{"compound": "ordered Ga0.5Al0.5N", "space_group": "R3m", "system": "at 6 GPa", "method": "N12", "volume [Å³/atom]": 10.4}
{"compound": "BaSr3Cl4I4", "space_group": "I4mm", "method": "SG4", "calculated smallest direct gap [eV]": 3.018}
{"compound": "HfIr2", "space_group": "Cmmm", "method": "HISS", "volume [Å³/atom]": 15.7}
{"compound": "V5 Zr1", "space_group": "Cmmm", "method": "DFT-HSE06", "remark": "doubtful: it relaxed to a cell whose proportions differ from the given one's by over 8%", "density of states within about 0.2 eV of the Fermi level [states/eV per atom]": 1.220}
{"compound": "Ba1 Ga2 In2", "space_group": "I4/mmm", "system": "at 2 GPa", "method": "DFT-PBEsol", "lowest optical phonon at the zone centre (negative if imaginary) [cm⁻¹]": 49.83}
{"compound": "Bi1 La1 Rb2 S3 Te1", "space_group": "Pm", "method": "DFT-r2SCAN", "mean distance from Te to its 6 nearest neighbours [Å]": 3.335, "mean distance from S to its 6 nearest neighbours [Å]": 3.183}
{"compound": "Ag3 Fe3 O4", "space_group": "R-3m", "system": "on the lattice of Ag3Au3O4", "method": "PET-OMat-S (machine-learned potential)", "remark": "without LO-TO splitting", "highest zone-center phonon [cm-1]": 532}
{"compound": "Al2 Cu2 Pd2 Ta1 Ti1", "space_group": "P-4m2", "method": "vdW-DF-C09", "calculated band gap [eV]": 0.00}
{"compound": "Hf1 N3 Ti1 Zr1", "space_group": "P63mc", "method": "PET-OMat-S (machine-learned potential)", "shear modulus (Hill average) [GPa]": 130.1, "Young's modulus (Hill average) [GPa]": 329.6, "elastic constant C11 [GPa]": 443.2, "elastic constant C12 [GPa]": 144.5, "elastic constant C13 [GPa]": 112.3, "elastic constant C33 [GPa]": 493.6}
{"compound": "Ru5 Si4 W1", "space_group": "P4/mmm", "method": "PET-MAD-S 1.6 (machine-learned potential)", "formation energy [eV/atom]": -0.54}
{"compound": "NbSbP2O10", "space_group": "P4mm", "system": "-1.6% biaxial strain in the (001) plane", "method": "DFT-HSE06", "calculated band gap [eV]": 3.57}
{"compound": "1T-TiSe2", "system": "+3.6% uniaxial strain along [11-20]", "method": "DFT (LDA)", "density of states within about 0.2 eV of the Fermi level [states/eV per atom]": 0.335, "mean Fermi velocity [10⁵ m/s]": 4.049, "energy relative to the unstrained cell [meV/atom]": 7.884, "uniaxial stress, positive in tension [GPa]": 3.882}
{"compound": "Cu2 Hg1 Se2 Sn1 Te2", "space_group": "Fmm2", "method": "DFT-r2SCAN", "lowest optical phonon at the zone centre (negative if imaginary) [cm⁻¹]": 31.70}
{"compound": "HgSbAs", "space_group": "P3m1", "method": "mBEEF", "density of states within about 0.2 eV of the Fermi level [states/eV per atom]": 0.283, "mean Fermi velocity [10⁵ m/s]": 8.402}
{"compound": "B1 Ni1 Rh2 Sc1", "space_group": "P4/mmm", "system": "+3% biaxial strain in the (110) plane, other dimensions held", "method": "DFT-PBEsol", "remark": "without LO-TO splitting", "highest zone-center phonon [cm-1]": 547}
{"compound": "Al1 As1 In2 P2", "space_group": "P3m1", "system": "-0.5% biaxial strain in the (0001) plane", "method": "DFT-r2SCAN", "volume [Å³/atom]": 24.6}
{"compound": "Mo2Cr3Fe", "space_group": "R-3m", "system": "at 12 GPa", "method": "DFT-r2SCAN", "remark": "without LO-TO splitting", "highest zone-center phonon [cm-1]": 412}
{"compound": "Ge1 P1 Pd5", "space_group": "P4/mmm", "method": "HSEsol", "density of states within about 0.2 eV of the Fermi level [states/eV per atom]": 0.368}
{"compound": "α-PbO2-type SnO2", "space_group": "Pbcn", "system": "+0.8% biaxial strain in the (001) plane", "method": "DFT (LDA)", "calculated band gap [eV]": 1.34, "experiment": "SnO2 (Pbcn): band gap = 3.74 eV (film, optical transmission)"}
{"compound": "In1 O1 Sn3", "space_group": "Pm-3m", "system": "+2% biaxial strain in the (001) plane", "method": "DFT-r2SCAN", "calculated band gap [eV]": 0.00}
{"compound": "Nb1 O1", "space_group": "P-6m2", "method": "DFT-PBEsol", "formation energy [eV/atom]": -1.57, "experiment": "Nb1 O1 (Pm-3m): formation enthalpy = -412 kJ/mol (298 K)"}
{"compound": "AuSn2", "space_group": "Fm-3m", "method": "DFT (LDA)", "volume [Å³/atom]": 24.2, "experiment": "AuSn2 (Pbca): volume = 23.72 Å³/atom (diffraction)"}
{"compound": "Al1 Zn3", "space_group": "Pm-3m", "method": "DFT (LDA)", "density of states within about 0.4 eV of the Fermi level [states/eV per atom]": 0.310}
{"compound": "Fe1 Ni1 Pt1", "space_group": "I4mm", "system": "+0.8% biaxial strain in the (110) plane", "method": "PBEsol+DMFT", "largest lasting moment of a d shell in the paramagnet [μB]": 2.595, "largest instantaneous moment of a d shell [μB]": 2.816}